Simulation summary

Within LDA+U, Ga2 I2 O1 Te1 (space group Pmm2, #25) (on the lattice of Cr2OTeI2) is found to have a density of electronic states g(E) within roughly 0.2 eV on either side of the Fermi level of 0.347 states/eV per atom. In the lab, unstrained Al4C3 (R-3m) shows a volume of 11.42 Å³/atom (diffraction). rhombohedral Al4C3 (space group R-3m) (+1.5% biaxial strain in the (0001) plane) was studied in WC, where its cell volume per atom equals 11.9 Å³ per atom. InSc4N5 (space group I4/m) was studied in DFT (PBEsol), where its static k value equals 42.9. Within DFT (LDA), O10 Sb1 Ta2 V1 (space group Pm, #6) is found to have a Sb-site bond length averaged over the 6 nearest neighbours of 1.966 Å.